Computed values

crystal	space group	case	functional	volume [Å³ per atom]	experimental value
BP	P63/mmc, #194	uniaxial strain ∥ [1-100]: +1%	GFN1-xTB (tight binding)	15.8	unstrained BP (F-43m): volume 11.77 Å³/atom (diffraction)
ordered Ba0.5Sr0.5Si2	P2/m, #10	-	DFT-PBEsol	23.8	-
siegenite (CoNi2S4)	-	at 8 GPa	DFT-r2SCAN	13.7	-
In7P4As3	Cm, #8	under biaxial strain of -1.2% in the (001) plane	GFN1-xTB (tight binding)	26.8	-
TlInS3	R3m, #160	under biaxial strain of -1% in the (0001) plane	PBE+D3(BJ)	22.3	-
SrBiO2I	Cmcm	-0.5% uniaxial strain along [100]	DFT-PBEsol	22.4	unstrained SrBiO2I (Cmcm): volume 22.80 Å³/atom (diffraction)
PdTe2	P-3m1, #164	at 8 GPa	PET-MAD-S 1.6 (machine-learned potential)	22.5	PdTe2 (P-3m1) at ambient pressure: volume 23.90 Å³/atom (113 K, diffraction)
Hf3Pt	P63/mmc	-	DFT-PBE	19.9	-